crystal  symmetry  system  method  result  measured
SnP2S6  R3, No. 146  after r2SCAN+rVV10 structural relaxation  G0W0 from HSE06  computed minimum vertical gap between the valence and conduction bands 2.94 eV  -
B6P  R-3m, No. 166  -  revPBE+D3  cell length a 5.938 Å; c lattice constant 11.703 Å  a = 5.989, c = 11.859 Å (powder X-ray diffraction)